defect chalcopyrite zinc gallium sulfide was studied in r²SCAN+D3, where its ΔEf equals -0.90 eV/atom.
Within optB86b-vdW, Ca3Ga3TaSi2O14 (P321) is found to have a shear modulus of a randomly oriented polycrystal of 38.2 GPa, an orientation-averaged Young's modulus of 103 GPa, a ν_iso of 0.342, a second-order elastic constant C11 of 153 GPa, a second-order elastic constant C12 of 75.4 GPa and a second-order elastic constant C13 of 77.9 GPa. In the lab, Ca3Ga3TaSi2O14 (P321) shows a C11 of 159.8 GPa (4.2 K, ultrasonic pulse-echo), a C12 of 74.6 GPa (296 K, at constant electric field) and a C13 of 70.6 GPa (4.2 K, ultrasonic pulse-echo).
Within LAK, boron subphosphide (B6P) (R-3m, rhombohedral) is found to have a ΔEf of -0.35 eV/atom. Experimentally, B6P (R-3m) has a formation enthalpy of -0.19204 eV/atom (298 K, from white phosphorus; uncertainty up to 25 kcal/mol; assumed Debye temperature used, vapour equilibrium).
chalcopyrite magnesium silicon diphosphide (I-42d, tetragonal) was studied in r²SCAN, where its unit-cell parameter a equals 5.721 angstrom and its c-axis length equals 10.195 angstrom. As measured, MgSiP2 (I-42d) has a = 5.718 Å (chalcopyrite, 298 K).
Within vdW-DF3-opt2, sursassite Mn2Al3Si3O11(OH)3 is found to have a ΔEf of -2.48 eV/atom.
olivine-type Tm2ZnS4 was studied in HSEsol (remark: 4f levels left out), where its computed Eg^dir equals 3.22 eV. When it is measured, the band gap is 3.6 eV (olivine type).
Cs2Ba3(P2O7)2 (P212121, orthorhombic) was studied in HSE06+D3, where its ΔEf equals -2.82 eV/atom.
B2 YIr (Pm-3m) was studied in PBE+D3, where its atomic volume equals 19.5 A^3/atom. When YIr (Pm-3m) is measured, the volume is 19.65 Å³/atom (diffraction).
Within OFR2, rock-salt TaC (Fm-3m) is found to have a unit-cell parameter a of 4.457 angstrom. In the lab, TaC (Fm-3m) shows a = 4.455 Å (rock-salt (B1), most probable value of several determinations).
Within vdW-DF3-opt2, magnesium thioindate (MgIn2S4) (Imma, orthorhombic) is found to have a bulk modulus B0 of 70 GPa.
Cd4P2I3 (Pbca) was studied in HSE06+D3, where its ΔEf equals -0.40 eV/atom.
Within HSE06, intermetallic LaAu (Pnma, orthorhombic) is found to have a unit-cell parameter a of 7.477 angstrom, a lattice constant b of 5.009 angstrom and a c-axis length of 5.902 angstrom. Experiment gives it a = 7.605 Å (single crystal, 295 K, single-crystal X-ray diffraction, on the paper's own axes).
θ-CuAl2 (I4/mcm) was studied in rVV10, where its second-order elastic constant C33 equals 188 GPa, its second-order elastic constant C44 equals 22.6 GPa and its second-order elastic constant C66 equals 40.0 GPa.
Within revPBE, tetragonal Mo5Si3 (I4/mcm) is found to have an atomic volume of 14.6 A^3/atom. As measured, it has a volume of 14.17 Å³/atom (diffraction).
Cs2W3O9(TeO3) (P63, hexagonal) was studied in r²SCAN+rVV10, corrected for spin-orbit coupling, where its computed band gap equals 2.94 eV.
C15 NbCo2 was studied in LAK, where its ΔEf equals -0.07 eV/atom. Experimentally, it has a formation enthalpy of -13.7 kcal/mol, or -0.198 eV/atom (298 K).
rocksalt zirconium(IV) carbide was studied in RPBE, where its unit-cell parameter a equals 4.733 angstrom. Measurements on ZrC (Fm-3m) find a = 4.7 Å.
1T-platinum disulphide (P-3m1, trigonal) was studied in revPBE (remark: it relaxed far from the starting structure), where its highest Γ phonon frequency (with NAC) equals 320 1/cm.
Within revPBE, beta-brass (CuZn) (Pm-3m, cubic) is found to have a ΔEf of -0.09 eV/atom. In experiments on it, the formation enthalpy is -0.1215 eV/atom (β′, 298 K).
the barium tin sulfide BaSn2S5 (Pccn, orthorhombic) was studied in HSEsol, where its unit-cell parameter a equals 6.634 angstrom, its lattice constant b equals 10.581 angstrom and its c-axis length equals 11.348 angstrom. Measurements on it find a = 6.674, b = 10.607, c = 11.394 Å (293 K, diffraction, on the paper's own axes).
the europium indium phosphide Eu3In2P4 (Pnnm, orthorhombic) was studied in B3LYP, where its spin magnetic moment of Eu equals 6.90 μB.
Nb2CAs MAX phase (P63/mmc, hexagonal) was studied in revPBE+D3 (remark: without LO-TO splitting), where its ω_max(Γ) equals 644 1/cm.
Within r²SCAN+rVV10, B2 RuAl (Pm-3m) is found to have a ΔEf of -0.70 eV/atom. When it is measured, the formation enthalpy is -124 kJ/mol (give or take 0.017, by direct synthesis calorimetry).
zinc orthogermanate (Zn2GeO4) (R-3, rhombohedral) was studied in rVV10, where its unit-cell parameter a equals 14.466 angstrom and its c-axis length equals 9.680 angstrom. As measured, it has a = 14.27, c = 9.581 Å (diffraction).
the potassium niobium sulfide K4Nb2S11 (Pca21, orthorhombic) was studied in r²SCAN+D3, where its atomic volume equals 25.4 A^3/atom. Experimentally, it has a volume of 25.87 Å³/atom (293 K, diffraction).
Within PBE+D3, melilite-type dicalcium magnesium disilicate is found to have an ε∞ of 2.91.
Within revPBE+D3, cadmium silicon diphosphide chalcopyrite is found to have a ΔEf of -0.17 eV/atom. In experiments on it, the formation enthalpy is -108.8 kJ/mol.
Within PBE+D3, monoclinic CuF2 (P21/c) is found to have an atomic volume of 12.0 A^3/atom. Experimentally, it has a volume of 11.57 Å³/atom (diffraction).
Within r²SCAN+D3, chalcopyrite silver thioaluminate is found to have a unit-cell parameter a of 5.702 angstrom and a c-axis length of 10.277 angstrom. Experimentally, it has a = 5.707, c = 10.28 Å (chalcopyrite, 298 K).
pyrochlore Y2Ti2O7 (Fd-3m) was studied in rev-vdW-DF2, where its shear modulus of a randomly oriented polycrystal equals 105 GPa, its orientation-averaged Young's modulus equals 266 GPa, its ν_iso equals 0.271, its second-order elastic constant C11 equals 344 GPa, its second-order elastic constant C12 equals 119 GPa and its second-order elastic constant C13 equals 119 GPa. As measured, it has a C11 of 329.5 GPa (single crystal, resonant ultrasound spectroscopy).
rock-salt SrSe (Fm-3m) was studied in r²SCANh (remark: of the electrons alone, at long wavelengths), where its n equals 2.13 and its birefringence δ equals 0.000. In the lab, SrSe (Fm-3m) shows a refractive index of 2.252 (at 540 nm).
Within HSEsol, B19 TiPd is found to have a magnetization M of 0.58 Bohr magnetons per atom.